Relaxed structures from a DFT study of Pd on Ge's site in GeSe2 (I-42d)

They can include metastable forms and reference structures, such as a clean host or a free molecule. Learned potentials proposed many of the starting structures, and made any amorphous part.

A periodic cell (Ge15PdSe32, charge +3, atomic moments summing to 0.8 μB), relaxed in r2SCAN+rVV10 with forces of up to 0.12 eV/Å left:
48
Lattice="-11.5864 0 0 0 -11.5864 0 -5.7932 -5.7932 9.6418" pbc="T T T"
Ge -5.787 -11.596 0.075
Ge -11.626 -5.802 0.21
Ge -5.792 -5.786 0.209
Se -0.858 -0.783 0.858
Se -10.651 -10.787 0.955
Se -7.298 -1.398 1.244
Se -4.315 -10.198 1.264
Se -1.455 -7.378 1.27
Se -7.221 -7.33 1.324
Se -10.227 -4.279 1.354
Se -4.364 -4.267 1.352
Ge -11.649 -9.001 2.328
Ge -11.596 -2.591 2.351
Ge -5.711 -8.735 2.499
Ge -5.903 -2.851 2.488
Se -10.037 -7.642 3.392
Se -13.213 -3.926 3.484
Se -4.247 -7.201 3.569
Se -7.294 -4.429 3.59
Se -10.059 -12.922 3.689
Se -13.131 -10.313 3.663
Se -4.667 -12.93 3.874
Se -6.978 -10.207 3.872
Ge -14.258 -8.534 4.708
Ge -8.904 -3.115 4.68
Ge -3.066 -14.279 4.945
Ge -8.615 -8.841 4.888
Se -12.618 -7.124 5.642
Se -10.498 -4.45 5.742
Se -7.364 -7.111 6.012
Se -4.25 -4.641 5.951
Se -13.179 -12.863 6.138
Se -10.044 -10.35 6.06
Se -7.38 -13.71 6.444
Se -4.167 -9.48 6.448
Ge -14.114 -5.942 6.995
Ge -8.957 -5.667 7.033
Ge -8.719 -11.711 7.457
Ge -14.472 -11.421 7.501
Pd -5.611 -5.571 8.016
Se -7.534 -15.499 8.101
Se -15.616 -7.522 8.095
Se -13.108 -16.024 8.493
Se -7.224 -10.222 8.506
Se -10.202 -13.076 8.642
Se -15.936 -12.928 8.562
Se -12.94 -10.071 8.645
Se -9.974 -7.14 8.558

A periodic cell (Ge15PdSe32, charge +1, atomic moments summing to 0.7 μB), relaxed in r2SCAN+rVV10 with forces of up to 0.17 eV/Å left:
48
Lattice="-11.5864 0 0 0 -11.5864 0 -5.7932 -5.7932 9.6418" pbc="T T T"
Ge -5.886 -11.54 0.068
Ge -11.491 -5.765 0.137
Ge -5.764 -5.777 0.167
Se -10.887 -11.242 0.691
Se -4.403 -10.113 1.233
Se -1.316 -7.364 1.219
Se -1.123 -1.141 1.168
Se -7.237 -7.221 1.343
Se -10.049 -4.307 1.339
Se -4.371 -4.252 1.323
Se -7.284 -1.381 1.322
Ge -11.577 -9.076 2.211
Ge -5.783 -8.688 2.517
Ge -11.509 -2.779 2.452
Ge -5.81 -2.78 2.52
Se -10.005 -7.667 3.37
Se -13.096 -4.184 3.471
Se -13.077 -10.29 3.601
Se -4.27 -7.237 3.635
Se -10.136 -12.89 3.695
Se -4.303 -12.918 3.667
Se -7.247 -4.197 3.748
Se -7.034 -10.184 3.884
Ge -14.28 -8.614 4.747
Ge -14.489 -14.424 4.848
Ge -8.754 -14.364 4.915
Ge -8.582 -8.783 4.959
Se -12.748 -7.134 5.758
Se -10.406 -4.229 5.823
Se -7.396 -6.815 5.966
Se -4.275 -4.406 6.016
Se -12.993 -13.038 6.081
Se -7.279 -12.967 6.134
Se -4.157 -9.972 6.136
Se -10.095 -10.05 6.242
Ge -14.315 -5.908 7.055
Ge -9.052 -5.564 7.209
Ge -14.377 -11.579 7.322
Ge -8.667 -11.539 7.413
Se -15.669 -7.579 8.092
Pd -6.012 -6.078 8.073
Se -7.582 -15.811 8.374
Se -10.28 -7.171 8.445
Se -13.247 -15.983 8.541
Se -15.904 -12.974 8.473
Se -12.959 -10.143 8.539
Se -10.069 -12.995 8.629
Se -7.176 -10.116 8.61

A periodic cell (Ge15PdSe32), relaxed in r2SCAN+rVV10 with forces of up to 0.15 eV/Å left:
48
Lattice="-11.5864 0 0 0 -11.5864 0 -5.7932 -5.7932 9.6418" pbc="T T T"
Ge -5.879 -11.547 0.087
Ge -5.792 -5.756 0.142
Ge -11.557 -5.731 0.137
Se -10.657 -11.756 0.321
Se -1.017 -1.287 1.126
Se -4.415 -10.107 1.252
Se -7.259 -7.204 1.318
Se -10.054 -4.305 1.332
Se -4.389 -4.269 1.346
Se -7.268 -1.393 1.344
Se -1.282 -7.225 1.353
Ge -11.245 -8.962 2.073
Ge -5.82 -8.671 2.511
Ge -11.491 -2.847 2.527
Ge -5.8 -2.791 2.551
Se -12.931 -10.158 3.497
Se -13.104 -4.234 3.538
Se -10.093 -7.353 3.629
Se -10.16 -12.881 3.729
Se -4.292 -12.935 3.696
Se -4.315 -7.267 3.671
Se -7.193 -10.13 3.791
Se -7.271 -4.189 3.758
Ge -14.277 -8.703 4.692
Ge -14.467 -14.429 4.889
Ge -8.693 -8.689 4.915
Ge -8.743 -14.324 4.95
Se -12.813 -7.165 5.785
Se -7.463 -6.767 5.89
Se -10.414 -4.124 5.925
Se -4.288 -4.409 6.038
Se -13.011 -13.024 6.13
Se -4.191 -9.998 6.104
Se -7.263 -12.955 6.175
Se -10.105 -10.088 6.196
Ge -14.34 -5.935 7.074
Ge -9.05 -5.525 7.229
Ge -14.435 -11.551 7.312
Ge -8.653 -11.497 7.423
Pd -6.064 -6.241 7.871
Se -15.683 -7.661 8.209
Se -7.475 -15.901 8.396
Se -10.274 -7.159 8.445
Se -15.921 -12.95 8.505
Se -12.974 -10.118 8.505
Se -13.298 -16.024 8.592
Se -10.067 -12.962 8.631
Se -7.182 -10.035 8.569

A periodic cell (Ge15PdSe32), relaxed in r2SCAN+rVV10:
48
Lattice="-11.5864 0 0 0 -11.5864 0 -5.7932 -5.7932 9.6418" pbc="T T T"
Ge -5.784 -5.78 0.01
Pd -11.548 -11.567 0.326
Se -9.975 -9.89 1.034
Se -1.588 -1.623 0.978
Se -4.336 -10.126 1.214
Se -1.395 -7.264 1.165
Se -7.228 -7.227 1.209
Se -10.178 -4.306 1.171
Se -4.348 -4.318 1.2
Se -7.242 -1.396 1.182
Ge -11.702 -2.883 2.328
Ge -11.484 -8.665 2.37
Ge -5.782 -8.677 2.409
Ge -5.797 -2.853 2.376
Se -10.19 -13.03 3.494
Se -4.314 -13.012 3.564
Se -12.957 -10.107 3.581
Se -4.31 -7.232 3.581
Se -13.036 -4.347 3.645
Se -7.248 -4.291 3.579
Se -7.226 -10.096 3.651
Se -10.146 -7.198 3.673
Ge -2.899 -14.465 4.807
Ge -14.428 -8.658 4.772
Ge -8.738 -2.871 4.758
Ge -8.666 -8.638 4.851
Se -7.27 -13.067 6.009
Se -13.03 -12.998 5.979
Se -10.115 -10.122 6.005
Se -4.301 -10.07 6.008
Se -13.033 -7.206 6.032
Se -10.103 -4.326 6.035
Se -4.336 -4.301 6.039
Se -7.213 -7.219 6.067
Ge -8.698 -11.594 7.206
Ge -14.458 -11.545 7.195
Ge -8.652 -5.764 7.275
Ge -14.459 -5.724 7.255
Se -12.956 -15.868 8.387
Se -15.939 -12.986 8.351
Se -10.129 -13.018 8.445
Se -7.232 -10.152 8.385
Se -13.023 -10.135 8.447
Se -10.177 -7.206 8.389
Se -15.914 -7.069 8.52
Se -7.188 -16.027 8.572
Ge -11.579 -17.341 9.628
Ge -5.783 -11.572 9.609

A periodic cell (Ge15PdSe32, charge -1, atomic moments summing to 0.7 μB), relaxed in r2SCAN+rVV10 with forces of up to 0.15 eV/Å left:
48
Lattice="-11.5864 0 0 0 -11.5864 0 -5.7932 -5.7932 9.6418" pbc="T T T"
Ge -5.797 -11.573 0.013
Se -10.188 -10.088 0.911
Se -1.501 -1.482 0.935
Se -1.474 -7.227 1.147
Se -10.237 -4.377 1.146
Se -7.266 -7.249 1.19
Se -4.377 -4.353 1.181
Se -7.225 -1.431 1.243
Se -4.375 -10.134 1.255
Ge -11.556 -8.732 2.229
Ge -11.732 -2.863 2.233
Ge -5.837 -8.693 2.426
Ge -5.795 -2.899 2.417
Se -10.217 -13.038 3.425
Se -13.026 -10.14 3.475
Se -10.188 -7.272 3.536
Se -4.36 -7.253 3.598
Se -13.078 -4.338 3.555
Se -7.283 -4.334 3.574
Se -4.347 -13.089 3.663
Se -7.306 -10.092 3.657
Ge -14.416 -8.684 4.731
Ge -8.821 -2.894 4.689
Ge -8.744 -8.63 4.835
Ge -14.498 -2.964 4.855
Se -7.38 -13.06 5.927
Se -4.289 -10.114 5.94
Se -12.977 -7.227 5.912
Se -10.235 -4.37 5.872
Se -13.047 -13.06 6.019
Se -10.198 -10.116 5.996
Se -7.318 -7.16 6.05
Se -4.314 -4.43 6.101
Ge -14.496 -11.585 7.182
Ge -8.764 -11.593 7.168
Ge -8.761 -5.656 7.24
Ge -14.443 -5.92 7.282
Se -15.985 -13.031 8.323
Se -7.279 -10.153 8.318
Se -13.007 -15.958 8.399
Se -10.171 -13.034 8.424
Se -13.082 -10.146 8.44
Se -10.18 -7.194 8.396
Se -7.548 -15.779 8.583
Se -15.666 -7.36 8.638
Pd -5.833 -5.786 9.24
Ge -5.851 -11.598 9.54
Ge -11.622 -11.589 9.626

A periodic cell (Ge15PdSe32, charge -3, atomic moments summing to 0.7 μB), relaxed in r2SCAN+rVV10 with forces of up to 0.13 eV/Å left:
48
Lattice="-11.5864 0 0 0 -11.5864 0 -5.7932 -5.7932 9.6418" pbc="T T T"
Ge -5.787 -5.723 0.058
Se -10.178 -10.17 1.027
Se -1.375 -1.345 1.036
Se -4.325 -10.011 1.098
Se -1.415 -7.269 1.164
Se -7.271 -7.212 1.178
Se -10.196 -4.453 1.284
Se -4.297 -4.343 1.276
Se -7.058 -1.387 1.261
Ge -11.518 -8.793 2.276
Ge -11.71 -2.827 2.301
Ge -5.855 -8.715 2.373
Ge -5.609 -2.764 2.522
Se -10.053 -13.034 3.399
Se -13.052 -10.16 3.501
Se -7.318 -10.137 3.604
Se -10.217 -7.283 3.606
Se -4.371 -7.283 3.556
Se -4.152 -12.969 3.674
Se -12.984 -4.207 3.683
Se -7.105 -4.239 3.657
Ge -2.857 -8.698 4.73
Ge -8.725 -2.861 4.734
Ge -8.698 -8.636 4.818
Ge -14.551 -14.569 5.179
Se -13.082 -7.11 5.811
Se -10.189 -4.385 5.804
Se -12.958 -12.801 5.944
Se -7.301 -13.042 6.028
Se -10.137 -10.106 6.032
Se -4.294 -10.036 6.046
Se -7.232 -7.163 5.993
Se -4.843 -4.853 6.938
Ge -8.694 -11.551 7.229
Ge -14.402 -11.497 7.213
Ge -8.741 -5.704 7.168
Ge -14.527 -6.105 7.442
Se -13.018 -16.039 8.348
Se -15.89 -12.999 8.325
Se -10.199 -7.258 8.254
Se -7.19 -10.139 8.398
Se -10.121 -12.963 8.488
Se -13.048 -10.052 8.548
Se -7.64 -15.912 8.646
Se -15.529 -7.562 8.941
Pd -5.755 -5.909 9.026
Ge -17.354 -11.619 9.607
Ge -11.489 -5.776 9.564

A periodic cell (Ge15PdSe32, charge -4), relaxed in r2SCAN+rVV10 with forces of up to 0.14 eV/Å left:
48
Lattice="-11.5864 0 0 0 -11.5864 0 -5.7932 -5.7932 9.6418" pbc="T T T"
Ge -0.187 -6.064 0.028
Se -10.241 -4.524 1.01
Se -7.119 -7.192 1.099
Se -1.612 -1.615 1.061
Se -10.613 -10.405 1.177
Se -4.227 -10.155 1.153
Se -4.243 -4.367 1.274
Se -7.154 -1.424 1.269
Se -1.573 -7.169 1.585
Ge -11.675 -2.925 2.192
Ge -5.722 -8.685 2.322
Ge -5.713 -2.913 2.433
Ge -11.62 -8.782 2.47
Se -10.12 -13.189 3.429
Se -7.272 -10.082 3.423
Se -10.137 -7.251 3.639
Se -7.192 -4.369 3.59
Se -4.327 -13.091 3.726
Se -4.38 -7.291 3.676
Se -12.917 -4.327 3.671
Se -13.084 -10.148 3.771
Ge -8.607 -8.623 4.793
Ge -8.71 -2.973 4.785
Ge -14.334 -14.461 4.901
Ge -14.56 -8.76 4.972
Se -7.34 -12.782 5.599
Se -10.099 -10.084 5.937
Se -13.035 -7.261 5.971
Se -4.172 -4.404 6.008
Se -13.068 -12.954 6.142
Se -4.352 -10.176 6.213
Se -7.134 -7.391 6.157
Se -9.811 -4.453 6.264
Ge -8.722 -11.61 7.121
Ge -14.454 -5.897 7.347
Ge -14.567 -11.643 7.672
Ge -8.357 -5.935 7.669
Se -6.929 -14.919 8.1
Se -16.541 -13.494 8.282
Se -12.788 -9.997 8.306
Se -10.271 -7.314 8.291
Se -12.936 -15.954 8.431
Se -10.098 -13.034 8.421
Se -7.299 -10.286 8.446
Se -15.944 -7.016 8.592
Pd -6.756 -16.956 9.379
Ge -11.496 -11.468 9.561
Ge -11.511 -5.822 9.619

A periodic cell (Ge15PdSe32, charge -4), relaxed in r2SCAN+rVV10 with forces of up to 0.12 eV/Å left:
48
Lattice="-11.5864 0 0 0 -11.5864 0 -5.7932 -5.7932 9.6418" pbc="T T T"
Ge -5.779 -5.731 0.044
Se -1.37 -1.433 0.937
Se -10.115 -10.054 1.099
Se -4.331 -10.034 1.152
Se -7.252 -7.23 1.166
Se -1.392 -7.24 1.17
Se -10.175 -4.454 1.246
Se -4.294 -4.34 1.26
Se -7.114 -1.415 1.281
Ge -11.423 -8.716 2.291
Ge -11.711 -2.833 2.253
Ge -5.843 -8.707 2.4
Ge -5.62 -2.775 2.508
Se -10.068 -13.028 3.383
Se -13.027 -10.072 3.482
Se -4.388 -7.25 3.577
Se -7.128 -4.253 3.641
Se -4.168 -12.992 3.672
Se -7.268 -10.102 3.674
Se -10.218 -7.209 3.731
Se -13.006 -4.156 3.681
Ge -14.429 -8.661 4.735
Ge -8.748 -2.865 4.718
Ge -8.715 -8.618 4.854
Ge -14.533 -14.55 5.223
Se -13.058 -7.113 5.844
Se -10.21 -4.354 5.825
Se -12.92 -12.771 5.939
Se -7.296 -13.058 5.993
Se -10.15 -10.163 5.999
Se -4.277 -10.072 5.984
Se -7.271 -7.221 6.129
Se -4.838 -4.915 6.841
Ge -8.685 -11.573 7.209
Ge -14.391 -11.493 7.202
Ge -8.769 -5.675 7.207
Ge -14.552 -6.125 7.455
Se -15.864 -13.006 8.323
Se -10.231 -7.224 8.313
Se -13.05 -16.038 8.374
Se -7.197 -10.143 8.374
Se -10.098 -12.98 8.5
Se -7.592 -15.915 8.623
Se -13.054 -10.052 8.566
Pd -5.841 -6.058 8.807
Se -15.538 -7.617 8.9
Ge -11.545 -17.349 9.618
Ge -5.764 -11.621 9.59

A periodic cell (Ge15PdSe32, charge +2, atomic moments summing to 1.5 μB), relaxed in r2SCAN+rVV10 with forces of up to 0.13 eV/Å left:
48
Lattice="-11.5864 0 0 0 -11.5864 0 -5.7932 -5.7932 9.6418" pbc="T T T"
Ge -5.864 -11.584 0.037
Ge -11.552 -5.752 0.206
Ge -5.759 -5.768 0.199
Se -10.816 -11.099 0.806
Se -4.366 -10.158 1.182
Se -1.349 -7.425 1.196
Se -1.019 -1.052 1.153
Se -7.23 -7.256 1.338
Se -7.301 -1.381 1.295
Se -10.112 -4.32 1.42
Se -4.375 -4.229 1.353
Ge -11.615 -9.126 2.235
Ge -5.732 -8.708 2.476
Ge -5.853 -2.778 2.534
Ge -11.506 -2.702 2.498
Se -10.01 -7.744 3.318
Se -4.273 -7.16 3.546
Se -13.134 -4.071 3.512
Se -13.179 -10.317 3.612
Se -4.41 -12.872 3.721
Se -7.247 -4.255 3.74
Se -10.091 -12.872 3.763
Se -6.924 -10.22 3.879
Ge -14.234 -8.479 4.622
Ge -8.782 -14.457 4.903
Ge -2.976 -14.343 4.885
Ge -8.57 -8.851 4.879
Se -12.655 -7.076 5.638
Se -10.423 -4.323 5.798
Se -7.383 -6.997 5.957
Se -4.286 -4.466 6.004
Se -13.114 -12.881 6.102
Se -10.029 -10.205 6.151
Se -7.289 -13.241 6.333
Se -4.144 -9.476 6.39
Ge -14.227 -5.907 6.947
Ge -9.018 -5.68 7.107
Ge -8.644 -11.605 7.466
Ge -14.412 -11.444 7.457
Se -15.597 -7.665 8.04
Pd -5.85 -5.971 7.987
Se -7.57 -15.829 8.304
Se -13.26 -16.043 8.523
Se -15.934 -12.898 8.496
Se -10.197 -7.213 8.466
Se -10.117 -13.014 8.649
Se -12.918 -10.062 8.619
Se -7.211 -10.111 8.639

A periodic cell (Ge15PdSe32, charge +2, atomic moments summing to 1.4 μB), relaxed in r2SCAN+rVV10 with forces of up to 0.14 eV/Å left:
48
Lattice="-11.5864 0 0 0 -11.5864 0 -5.7932 -5.7932 9.6418" pbc="T T T"
Ge -5.765 -0.041 0.059
Ge -11.671 -5.781 0.155
Ge -5.779 -5.818 0.199
Se -0.782 -0.718 0.786
Se -10.578 -10.717 1.056
Se -1.476 -7.381 1.226
Se -4.341 -10.183 1.257
Se -7.224 -7.325 1.335
Se -10.253 -4.3 1.335
Se -7.259 -1.414 1.27
Se -4.374 -4.311 1.379
Ge -11.656 -8.96 2.335
Ge -11.582 -2.573 2.331
Ge -5.761 -8.77 2.518
Ge -5.88 -2.868 2.53
Se -10.05 -7.578 3.364
Se -13.153 -3.946 3.502
Se -10.047 -12.893 3.635
Se -13.126 -10.307 3.65
Se -4.296 -7.233 3.594
Se -7.3 -4.359 3.691
Se -4.546 -12.933 3.809
Se -7.063 -10.255 3.839
Ge -14.28 -8.558 4.703
Ge -8.875 -2.975 4.798
Ge -8.662 -8.827 4.851
Ge -3.043 -14.329 4.951
Se -12.637 -7.126 5.606
Se -10.43 -4.423 5.812
Se -7.382 -7.153 5.984
Se -4.274 -4.675 6.001
Se -10.136 -10.224 6.076
Se -7.4 -13.299 6.242
Se -13.162 -12.912 6.16
Se -4.147 -9.56 6.438
Ge -14.125 -5.979 7.006
Ge -8.905 -5.688 7.102
Ge -8.748 -11.63 7.371
Ge -14.463 -11.468 7.509
Pd -5.604 -5.734 8.043
Se -15.562 -7.599 8.118
Se -7.487 -15.711 8.208
Se -13.116 -16.063 8.502
Se -15.983 -12.945 8.53
Se -7.276 -10.154 8.517
Se -10.03 -7.213 8.526
Se -10.177 -13.054 8.589
Se -12.966 -10.093 8.679

A periodic cell (Ge15PdSe32, charge +1, atomic moments summing to 0.7 μB), relaxed in r2SCAN+rVV10 with forces of up to 0.25 eV/Å left:
48
Lattice="-11.5864 0 0 0 -11.5864 0 -5.7932 -5.7932 9.6418" pbc="T T T"
Ge -5.914 -11.546 0.071
Ge -5.765 -5.772 0.197
Ge -11.526 -5.701 0.168
Se -10.747 -11.683 0.387
Se -1.092 -1.262 1.149
Se -4.425 -10.113 1.209
Se -1.289 -7.3 1.272
Se -7.295 -1.388 1.338
Se -7.255 -7.214 1.356
Se -10.033 -4.309 1.378
Se -4.387 -4.241 1.368
Ge -11.369 -8.961 2.169
Ge -5.786 -8.677 2.51
Ge -11.502 -2.811 2.506
Ge -5.817 -2.758 2.556
Se -13.031 -10.22 3.47
Se -10.032 -7.478 3.571
Se -4.275 -7.199 3.603
Se -13.083 -4.196 3.559
Se -10.157 -12.872 3.725
Se -4.294 -12.901 3.691
Se -7.258 -4.169 3.785
Se -7.053 -10.165 3.866
Ge -14.198 -8.555 4.615
Ge -14.494 -14.411 4.884
Ge -8.752 -14.315 4.957
Ge -8.608 -8.764 4.956
Se -12.715 -7.104 5.73
Se -7.461 -6.798 5.887
Se -10.404 -4.138 5.934
Se -4.295 -4.422 6.018
Se -13.027 -12.959 6.092
Se -7.267 -12.973 6.21
Se -10.085 -10.077 6.238
Se -4.103 -9.74 6.229
Ge -14.337 -5.965 7.008
Ge -9.043 -5.536 7.24
Ge -14.383 -11.52 7.373
Ge -8.658 -11.521 7.457
Pd -6.029 -6.331 7.879
Se -15.672 -7.8 8.041
Se -7.418 -15.962 8.394
Se -10.307 -7.158 8.426
Se -15.942 -12.899 8.466
Se -13.366 -16.062 8.569
Se -12.927 -10.109 8.567
Se -7.206 -10.051 8.633
Se -10.063 -12.981 8.671

A periodic cell (Ge31PdSe64, charge -2), relaxed in r2SCAN+rVV10:
96
Lattice="0 -11.5864 -9.6418 -11.5864 0 -9.6418 11.5864 0 -9.6418" pbc="T T T"
Se -1.383 -10.165 -25.519
Ge -2.811 -8.79 -24.229
Se -4.28 -10.166 -22.962
Se 1.451 -10.128 -22.955
Se -1.419 -7.312 -22.998
Ge -2.861 -5.887 -21.767
Ge 2.873 -11.564 -21.731
Ge 2.916 -5.808 -21.672
Ge 8.703 -11.456 -21.507
Se -7.133 -10.175 -20.555
Se -4.382 -7.268 -20.571
Se -1.44 -10.164 -20.513
Se 4.292 -10.156 -20.464
Se 1.446 -7.267 -20.52
Se -1.486 -4.444 -20.494
Ge -5.748 -11.573 -19.267
Ge 0.007 -5.843 -19.285
Ge 5.79 -5.801 -19.219
Se -10.044 -9.87 -18.459
Se -1.534 -1.735 -18.479
Se -4.31 -10.127 -18.057
Se 1.431 -10.149 -18.06
Se 7.153 -10.124 -18.061
Se -1.449 -7.301 -18.097
Se -7.222 -7.236 -18.127
Se -4.361 -4.349 -18.13
Se 4.314 -7.218 -18.009
Se 1.416 -4.464 -18.005
Ge -0.125 -2.882 -17.062
Ge -5.771 -8.662 -16.901
Ge -0.028 -8.722 -16.846
Ge 5.701 -8.734 -16.813
Se 1.382 -1.428 -15.871
Se -7.218 -10.096 -15.695
Se -10.15 -7.253 -15.665
Se 7.233 -7.331 -15.66
Se -4.318 -7.241 -15.679
Se -7.266 -4.347 -15.677
Se -1.434 -4.338 -15.671
Se 4.352 -4.266 -15.662
Se -4.361 -1.493 -15.69
Se 4.282 -10.173 -15.568
Se -1.461 -10.139 -15.612
Se 1.424 -7.332 -15.6
Ge 2.81 -2.809 -14.587
Ge -8.681 -8.665 -14.493
Ge -2.897 -2.927 -14.493
Ge -2.92 -8.694 -14.417
Ge -8.667 -2.898 -14.413
Ge 2.801 -8.795 -14.327
Se -4.347 -10.156 -13.257
Se 4.266 -7.241 -13.278
Se 7.324 -4.351 -13.276
Se 1.42 -4.282 -13.349
Se -1.449 -1.459 -13.312
Se -7.242 -1.434 -13.252
Se 4.278 -1.424 -13.328
Se -7.233 -7.265 -13.228
Se -1.474 -7.231 -13.231
Se -10.113 -4.361 -13.229
Se -4.35 -4.324 -13.227
Se 1.412 -10.213 -13.039
Ge 2.866 -5.709 -12.124
Ge -2.875 -0.029 -12.084
Ge -2.919 -5.789 -12.029
Ge -8.704 -0.133 -11.863
Se 1.48 -7.147 -10.86
Se -1.456 -4.327 -10.871
Se 4.38 -4.327 -10.923
Se 1.435 -1.426 -10.875
Se 7.132 -1.414 -10.914
Se -4.334 -7.233 -10.78
Se -7.257 -4.366 -10.778
Se -4.296 -1.44 -10.822
Se -1.73 -10.04 -10.455
Se -9.858 -1.548 -10.457
Ge 5.798 -5.796 -9.706
Ge -0.005 -5.746 -9.645
Ge 0.002 -0.001 -9.641
Ge 5.745 -0.021 -9.624
Se 1.45 -4.284 -8.461
Se -1.409 -7.129 -8.364
Se -4.319 -4.381 -8.37
Se -7.154 -1.469 -8.417
Se 4.31 -1.463 -8.405
Se -1.429 -1.435 -8.415
Ge 0.133 -8.709 -7.417
Ge 5.777 -2.927 -7.253
Ge -5.701 -2.863 -7.173
Ge 0.029 -2.868 -7.204
Se -1.425 -4.264 -5.966
Se 1.457 -1.453 -5.964
Se -4.28 -1.424 -5.931
Ge -2.797 -2.801 -4.688
Se -1.414 -1.375 -3.399
Pd -0.001 0 -0.013

A periodic cell (Ge31PdSe64), relaxed in r2SCAN+rVV10:
96
Lattice="0 -11.5864 -9.6418 -11.5864 0 -9.6418 11.5864 0 -9.6418" pbc="T T T"
Se -1.478 -10.13 -25.408
Se 1.444 -10.127 -22.967
Se -1.436 -7.249 -22.957
Se -4.314 -10.153 -22.93
Ge 2.882 -11.559 -21.738
Se -4.334 -7.223 -20.562
Se -7.21 -10.197 -20.515
Se -1.439 -10.154 -20.523
Se 4.307 -10.115 -20.511
Se 1.477 -7.253 -20.544
Se -1.391 -4.368 -20.523
Ge 0.008 -11.583 -19.306
Ge 5.748 -11.558 -19.304
Ge 0.043 -5.82 -19.318
Se -10.269 -10.181 -18.266
Se -1.301 -1.391 -18.264
Se -7.233 -7.237 -18.176
Se -4.344 -4.327 -18.179
Se -4.32 -10.12 -18.123
Se 1.44 -10.139 -18.089
Se 7.163 -10.122 -18.051
Se -1.421 -7.253 -18.125
Se 4.33 -7.209 -18.072
Se 1.496 -4.423 -18.079
Ge -5.804 -8.687 -16.959
Ge 0.057 -2.867 -17.006
Ge -0.012 -8.704 -16.887
Ge 5.728 -8.676 -16.839
Se -7.297 -10.127 -15.798
Se -10.149 -7.282 -15.791
Se -1.426 -4.29 -15.798
Se -4.285 -1.447 -15.786
Se 1.492 -1.442 -15.765
Se -1.483 -10.123 -15.693
Se 7.209 -7.252 -15.651
Se -4.378 -7.233 -15.748
Se -7.201 -4.341 -15.745
Se 4.389 -4.323 -15.658
Se 4.303 -10.145 -15.641
Se 1.418 -7.301 -15.621
Ge -8.707 -8.688 -14.543
Ge -2.941 -8.665 -14.519
Ge 8.699 -8.7 -14.506
Ge -8.634 -2.907 -14.514
Ge -2.864 -2.886 -14.543
Ge 2.907 -2.872 -14.509
Ge 2.832 -8.76 -14.401
Se -4.409 -10.1 -13.346
Se -7.253 -7.245 -13.342
Se -1.487 -7.234 -13.304
Se -10.085 -4.337 -13.295
Se -4.321 -4.327 -13.34
Se 1.452 -4.319 -13.317
Se -7.17 -1.466 -13.347
Se -1.427 -1.444 -13.33
Se 4.33 -1.415 -13.294
Se 1.444 -10.258 -13.165
Se 4.282 -7.28 -13.249
Se 7.316 -4.288 -13.245
Ge -8.661 -5.801 -12.088
Ge -2.912 -5.775 -12.091
Ge 2.863 -5.78 -12.09
Ge 8.733 -5.794 -12.089
Ge -2.867 -0.017 -12.097
Ge -2.952 -11.439 -12.028
Ge -8.628 -0.131 -12.028
Se -4.355 -7.218 -10.878
Se 1.4 -7.206 -10.885
Se -7.218 -4.357 -10.875
Se -1.467 -4.324 -10.901
Se 4.336 -4.346 -10.917
Se -4.299 -1.458 -10.876
Se 1.451 -1.423 -10.886
Se 7.217 -1.374 -10.876
Se -1.743 -9.988 -10.624
Se -9.841 -1.575 -10.623
Pd 0.001 -11.573 -10.08
Ge -0.027 -5.752 -9.675
Ge 5.798 -5.782 -9.725
Ge -5.736 -0.015 -9.666
Ge -5.786 -5.789 -9.638
Se 1.436 -4.318 -8.482
Se 4.332 -1.449 -8.473
Se -1.478 -7.148 -8.431
Se -4.316 -4.364 -8.437
Se -7.149 -1.454 -8.412
Se -1.426 -1.435 -8.444
Ge -0.039 -8.707 -7.362
Ge 5.813 -2.886 -7.312
Ge -5.714 -2.9 -7.202
Ge 0.022 -2.874 -7.242
Se -1.41 -4.275 -5.977
Se 1.487 -1.452 -6.044
Se -4.293 -1.428 -6.001
Ge -2.821 -2.811 -4.759
Se -1.436 -1.308 -3.525
